First-principles data

- A-type Y2O3 [P-3m1], (10-11) surface, 22.1 Å film: HSE06 hybrid DFT computed band gap 1.39 eV; vs experimental value: bulk Y2O3 (Ia-3): band gap = 5.6 eV (approximate)
- trigonal Mg₂CdZnSe₄ [P3m1]: HSE06 hybrid DFT computed band gap 2.27 eV
- monoclinic NaLiZnO₂ [C2/m]: r2SCAN meta-GGA computed band gap 2.29 eV
- Ca3SiO [Imma]: HSE06 hybrid DFT computed band gap 0.62 eV; vs experimental value: band gap = 0.87 eV (powder, diffuse reflectance)
- Pd2PtSn2 [Cmc21], (100) surface, 4.3 Å film: r2SCAN meta-GGA computed band gap 0.00 eV
- orthorhombic Pb₃CdSSe₃ [Imm2], sheet, 1-layer slab: optB88-vdW computed band gap 1.20 eV
- triclinic Zr₂S₃OI₄ [P1]: PBE0 computed band gap 3.32 eV
- monoclinic Zr₃Pt₂Se₁₀ [C2/m]: r2SCAN+D3(BJ) computed band gap 0.56 eV
- monoclinic Sr₂Ru₃O₈(110) surface [C2/m], 16.2 Å thick layer: HISS computed band gap 2.75 eV
- tetragonal Cs₂AuMnBr₆(100) surface [I4/mmm], 15.4 Å thick layer: GGA-PBEsol computed band gap 0.84 eV
- Li3ClI2 [Imm2], (100) surface, 4.3 Å film: HSE06 hybrid DFT computed band gap 5.86 eV
- FeCo2Ni2 [R-3m]: GGA-PBEsol computed band gap 0.00 eV